First-principles data

1. monoclinic uranium americium oxide (U2Am3O10) (C2/m): r2SCAN+U magnetic moment 1.3 μB/atom
2. rhombohedral CsNpGe2Br8 (R-3): r2SCAN+rVV10 magnetic moment 0.3 μB/atom
3. triclinic sodium cobalt oxide (Na10Co4O9) (P-1): r2SCAN+U magnetic moment 0.0 μB/atom
4. tetragonal YUAsO (P4/nmm): r2SCAN meta-GGA magnetic moment 0.0 μB/atom
5. InV(PO4)2 (C2/m): r2SCAN+U magnetic moment 0.0 μB/atom
6. tetragonal magnesium iron titanium oxide (MgFeTiO4) (P41): r2SCAN+U magnetic moment 0.6 μB/atom
7. tetragonal Y2ScZn2 intermetallic (P4/mbm): r2SCAN meta-GGA magnetic moment 0.0 μB/atom
8. tetragonal Rb2TcI4Br2 (I4/mmm): r2SCAN+rVV10 magnetic moment 0.0 μB/atom
9. tetragonal titanium chromium silicide (Ti4Cr4Si7) (I4/mmm): r2SCAN meta-GGA magnetic moment 0.0 μB/atom
10. monoclinic calcium gadolinium osmium oxide (Ca2GdOsO6) (C2/m): r2SCAN meta-GGA magnetic moment 0.0 μB/atom
11. monoclinic CuSeO3 (P21/c): r2SCAN+U magnetic moment 0.0 μB/atom [measured: CuSeO3 (Pnma): saturation moment per atom = 0.16 μB (powder, SQUID magnetometry in 1 T)]
12. orthorhombic ScFeIn2 intermetallic (Cmcm): r2SCAN meta-GGA magnetic moment 0.5 μB/atom
13. tetragonal hafnium titanium platinum nitride (Hf2TiPtN) (P4/mmm): r2SCAN meta-GGA magnetic moment 0.0 μB/atom
14. tetragonal Y4Sc intermetallic (I4/mmm): r2SCAN meta-GGA magnetic moment 0.1 μB/atom
15. monoclinic Ba8Ni2Ag intermetallic (C2/m): r2SCAN meta-GGA magnetic moment 0.0 μB/atom
16. tetragonal actinium molybdenum oxide (AcMoO4) (I41/a): r2SCAN+U magnetic moment 0.0 μB/atom
17. monoclinic Ba5Sr2Ca5 intermetallic (C2/m): r2SCAN meta-GGA magnetic moment 0.0 μB/atom
18. monoclinic cesium americium oxide (Cs5AmO6) (C2/m): r2SCAN meta-GGA magnetic moment 0.2 μB/atom
19. cubic Eu4Bi3 intermetallic (I-43d): r2SCAN+rVV10 magnetic moment 0.0 μB/atom
20. TiMnPd6 (P4/mmm): r2SCAN meta-GGA magnetic moment 0.0 μB/atom
21. Sr3Ga2NbO9 (P-3m1): r2SCAN meta-GGA magnetic moment 0.0 μB/atom
22. orthorhombic Ti2V intermetallic (Cmmm): r2SCAN meta-GGA magnetic moment 0.0 μB/atom
23. orthorhombic cesium iron sulfide (Cs3Fe2S4) (Pnma): r2SCAN+rVV10 magnetic moment 0.0 μB/atom
24. hexagonal Mn6Si2B (P-62m): r2SCAN meta-GGA magnetic moment 2.0 μB/atom